RPBE gives monoclinic ordered NbW<sub>0.5</sub>Mo<sub>0.5</sub>O<sub>4</sub> (space group No. 12) (+1.6% (100) biaxial strain) a net magnetic moment μ of 0.08 μB per atom.
DFT (PBEsol) gives L10 FePd (space group P4/mmm) (spins alternating (001) planes) a net magnetic moment μ of 0.00 μB per atom. When Fe0.5Pd0.5 (alloy, Fm-3m) is measured, the saturation moment per atom is 1.586 μB.
LDA+U gives rhombohedral Mn<sub>3</sub>TeO<sub>6</sub> (space group No. 148) (remark: not the ground state) a net magnetic moment μ of 1.50 μB per atom.
DFT (PBEsol) predicts that orthorhombic NbMnB (space group No. 69) has a net magnetic moment μ of 0.28 μB per atom.
DFT (PBE) gives hexagonal Zr<sub>2</sub>Ni<sub>3</sub>Si (space group No. 194) a net magnetic moment μ of 0.00 μB per atom.
DFT (PBEsol) predicts that Sr2ZrRuO6 (space group I4/m) (on the lattice of Sr2HfZrO6) has a net magnetic moment μ of 0.20 μB per atom.
DFT (PBEsol) gives RhCo3 (space group P-6m2) a net magnetic moment μ of 1.42 μB per atom.
HSE06 hybrid DFT gives triclinic H<sub>12</sub>CuSnN<sub>2</sub>O<sub>6</sub> (space group No. 2) (under biaxial strain of +3% in the (100) plane, other dimensions fixed) a net magnetic moment μ of 0.05 μB per atom.
HSE03 gives orthorhombic CdCoF<sub>4</sub> (space group No. 65) (alternating spin-up and spin-down (001) planes) a net magnetic moment μ of 0.00 μB per atom.
DFT (PBEsol) gives orthorhombic CoAuAg<sub>2</sub> (space group No. 25) (ferromagnetic) a net magnetic moment μ of 0.42 μB per atom.
r2SCAN meta-GGA gives orthorhombic CsPdCrF<sub>6</sub> (space group No. 74) a net magnetic moment μ of 0.11 μB per atom.
r2SCAN+rVV10 predicts that tetragonal Pb<sub>2</sub>TiNbO<sub>6</sub> (space group No. 123) has a net magnetic moment μ of 0.07 μB per atom.
PBE+U gives cubic YCo<sub>3</sub>Ni<sub>4</sub>O<sub>12</sub> (space group No. 204) a net magnetic moment μ of 0.10 μB per atom.
RPBE gives tetragonal La<sub>2</sub>ScTiO<sub>6</sub> (space group No. 123) (external pressure of 8 GPa) (remark: doubtful) a net magnetic moment μ of 0.05 μB per atom.
DFT (PBEsol) predicts that half-Heusler MnNiSb has a net magnetic moment μ of 1.33 μB per atom. Experiment gives it a saturation moment per atom of 1.33 μB (C1_b half-Heusler).
PBE+U predicts that Gd2FeRh5C2 (space group P4/mbm) has a net magnetic moment μ of 1.04 μB per atom.
r2SCAN meta-GGA predicts that orthorhombic CuInSn<sub>2</sub>O<sub>6</sub> (space group No. 25) has a net magnetic moment μ of 0.02 μB per atom.
DFT (PBE) predicts that MoW6Co (space group P-6m2) has a net magnetic moment μ of 0.12 μB per atom.
vdW-DF-cx gives tetragonal La<sub>2</sub>CrFeO<sub>6</sub> (space group No. 123) (remark: not the ground state) a net magnetic moment μ of 0.59 μB per atom.
r2SCAN meta-GGA predicts that orthorhombic MnFe<sub>2</sub>Co<sub>3</sub> (space group No. 47) has a net magnetic moment μ of 2.24 μB per atom.
DFT (PBEsol) gives LiNbO3-type MnTiO<sub>3</sub> (-1.5% (0001) biaxial strain) a net magnetic moment μ of 0.00 μB per atom.
PBE+U predicts that trigonal NaCdCrF<sub>6</sub> (space group No. 163) has a net magnetic moment μ of 0.33 μB per atom.
DFT (PBE) gives Mn (space group Im-3m) a net magnetic moment μ of 0.80 μB per atom.
SCAN gives rhombohedral CsMnCl<sub>3</sub> (space group No. 166) (remark: not the ground state) a net magnetic moment μ of 1.00 μB per atom.
LDA (VWN) predicts that L12 Fe<sub>3</sub>Pt (space group No. 221) has a net magnetic moment μ of 1.87 μB per atom. Experimentally, Fe0.75Pt0.25 (alloy, Fm-3m) has a saturation moment per atom of 2.2 μB (magnetization).
HSE06 hybrid DFT predicts that tetragonal NbCrN<sub>2</sub> (space group No. 123) (uniaxial strain ε = +1.5% along [100]) has a net magnetic moment μ of 0.60 μB per atom.
r2SCAN+rVV10 gives monoclinic BiMnS<sub>3</sub> (space group No. 12) (+0.75% (010) biaxial strain) a net magnetic moment μ of 0.00 μB per atom.
PBE+U gives Ba2LaMn4O8 (space group Cmmm) a net magnetic moment μ of 1.24 μB per atom.
r2SCAN meta-GGA predicts that tetragonal Fe<sub>2</sub>CoNi (space group No. 123) (-2.25% (001) biaxial strain) has a net magnetic moment μ of 2.18 μB per atom.
PBE+U gives cubic Pr<sub>3</sub>GaC (space group No. 221) a net magnetic moment μ of 1.27 μB per atom.
r2SCAN meta-GGA gives cubic MnFePd<sub>6</sub> (space group No. 225) (under biaxial strain of +3% in the (001) plane, other dimensions fixed) a net magnetic moment μ of 1.17 μB per atom.
WC gives LaFeO3 (space group R-3c) (at 8 GPa) a net magnetic moment μ of 0.53 μB per atom. In experiments on LaFeO3 (orthorhombic perovskite, Pnma) at ambient pressure, the saturation moment per atom is 0.0088 μB (single crystal, in a saturating field, weak ferromagnetic moment of canted antiferromagnet, bulk).